Computed values

At the GGA-PBEsol level, cubic W6SiAs in Pm-3 shows a density of states within about 0.2 eV of the Fermi energy of 0.490 states/eV per atom, a Voigt–Reuss–Hill shear modulus of 114.9 GPa, an aggregate Young's modulus Y (VRH) of 303.6 GPa, an elastic constant C11 of 475.8 GPa, an elastic constant C12 of 187.1 GPa and an elastic constant C44 of 98.54 GPa.

At the r²SCAN+D3(BJ)-ATM level, tetragonal RbCl2 in I4/mmm shows an enthalpy of formation of -1.60 eV/atom.

According to HSE06, tetragonal CuAgB2S4 in I-4 has a length of lattice vector a of 5.257 Å, a c-axis length of 8.798 Å, a crystal density of 4.389 g cm⁻³, a nearest-neighbor distance averaged over all atoms of 2.061 Å, a shortest S nearest-neighbour distance of 1.938 Å and a distance from S to its farthest first-shell neighbor of 1.953 Å.

According to r²SCAN+SOC, hexagonal BaCdSn in P6_3/mmc has a cell volume per atom of 34.4 Å³ per atom.

At the HSE06 level, LaZnAuAg in R3m shows a density of states within about 0.2 eV of the Fermi energy of 0.649 states/eV per atom and a ⟨v_F⟩ of 5.425 10⁵ m/s.

According to GGA-PBEsol, monoclinic Co3Ni2 in C2/m has a lowest q = 0 optical phonon frequency ν_opt (minus sign if imaginary) of 202.8 cm^-1.

At the GGA-PBEsol level, rhombohedral MgCd6SeTe6 in R3m shows a bulk modulus K of 41 GPa.

According to GFN1-xTB (tight binding), Nb2S in P4/nmm (+2% uniaxial strain along [110]) (remark: doubtful: it relaxed to a cell whose proportions differ from the given one's by over 8%; without LO-TO splitting) has a maximum zone-center phonon frequency (no LO-TO splitting) of 246 cm^-1.

At the HSE06 level, Ir2CoAl4 in R-3m (remark: without LO-TO splitting) shows a maximum zone-center phonon frequency (no LO-TO splitting) of 374 cm^-1.

At the HSE06 level, cubic BaSnO3 in Pm-3m shows a crystal density of 7.211 g cm⁻³, a nearest-neighbor distance averaged over all atoms of 2.231 Å, a length of lattice vector a of 4.121 Å and an average bond length from Sn to its 6 closest atoms of 2.061 Å. Experiment gives BaSnO3 (Pm-3m) a density of 7.24 g/cm³ (cubic, 298 K) and a = 4.117 Å (powder, X-ray diffraction).

According to HISS, ZrAgZnIn in P4mm has a cell volume per atom of 18.9 Å³ per atom.

At the HSE06 level, trigonal RuMoSi4C6 in P3m1 shows an elastic constant C33 of 494.5 GPa, an elastic constant C44 of 109.0 GPa, a ν (Hill average) of 0.259, a polycrystalline longitudinal sound velocity of 9.247 km s⁻¹, an isotropic aggregate V_S of 5.277 km s⁻¹ and a Debye temperature Θ_D from the average sound velocity of 786.6 K.

According to LDA, CuAu-ordered GaAlN2 in P-4m2 has a CBM effective mass of 0.28 m_0.

According to SevenNet-0 (machine-learned potential), tetragonal PdNiCuSn in I-4m2 has a Voigt–Reuss–Hill shear modulus of 23.11 GPa, an aggregate Young's modulus Y (VRH) of 65.92 GPa, an elastic constant C11 of 176.9 GPa, an elastic constant C12 of 142.6 GPa, an elastic constant C13 of 135.6 GPa and an elastic constant C33 of 164.6 GPa.

At the HSE06+BSE level, rhombohedral Lu2BiSbO6 in R3 (-0.5% isotropic strain within the (0001) plane) shows a BSE refractive index at 589 nm of 2.419.

According to r²SCAN, InScY4Sb6 in Cm (remark: without LO-TO splitting) has a maximum zone-center phonon frequency (no LO-TO splitting) of 214 cm^-1.

At the LDA level, rhombohedral Rb2AuI in R-3m (remark: doubtful) shows an orientationally averaged effective hole mass (harmonic average) of 0.881 m_0.

At the PBEsol+D3(BJ) level, tetragonal KCl2 in I4/mmm (using the RbCl2 cell parameters) shows a lowest q = 0 optical phonon frequency ν_opt (minus sign if imaginary) of 23.98 cm^-1.

At the HSE06 level, orthorhombic Li3AlP2 in Ibam shows a CBM effective mass of 0.66 m_0.

According to WC, Heusler VNi2Ga has a density of states within about 0.2 eV of the Fermi energy of 0.901 states/eV per atom and a ⟨v_F⟩ of 2.290 10⁵ m/s.

According to vdW-DF2, trigonal CaIr2O6 in P-31m (using the BaIr2O6 cell parameters) has a magnetic moment per atom of 0.23 Bohr magnetons per atom.

According to r²SCAN+D4, orthorhombic Ga2STe2 in Imm2 has a cell volume per atom of 28.5 Å³ per atom.

At the r²SCAN level, trigonal In6P3NSb2 in P3m1 shows a crystal density of 5.355 g cm⁻³, a nearest-neighbor distance averaged over all atoms of 2.506 Å, a length of lattice vector a of 4.213 Å, a c-axis length of 20.96 Å and a mean distance between the nitrogen site and the 4 closest atoms of 2.398 Å.

At the r²SCAN level, Cs2PbBrI3 in Immm (+0.8% biaxial strain in the (001) plane) (remark: without LO-TO splitting) shows a maximum zone-center phonon frequency (no LO-TO splitting) of 91 cm^-1.